First-principles data

trigonal BeZnS2 in P3m1 by r²SCAN+D3(BJ) => volume 16.7 Å³/atom
tetragonal B3AlP4 in P-4m2 by GFN1-xTB (tight binding) => volume 14.1 Å³/atom
orthorhombic Ti2TaVSi4 in Pmmm, under uniaxial strain of +0.75% in the [010] direction by DFT (PBEsol) => volume 14.2 Å³/atom
monoclinic Al5In3P2Bi2Sb4 in Cm by DFT (PBE) => volume 30.8 Å³/atom
α-GeTe in R3m, at 6 GPa by MACE-MPA-0 (machine-learned potential) (remark: doubtful) => volume 24.6 Å³/atom; vs lab value: GeTe (Fm-3m) at ambient pressure: volume = 27.27 Å³/atom (diffraction)
monoclinic RuCo3Ge2Si2 in Cm by DFT (PBEsol) => volume 12.8 Å³/atom
tetragonal BaMg2Pb in P4/mmm by PET-MAD-S 1.6 (machine-learned potential) => volume 32.0 Å³/atom
hexagonal VSeS in P-6m2 by PBE+D3(BJ) => volume 17.9 Å³/atom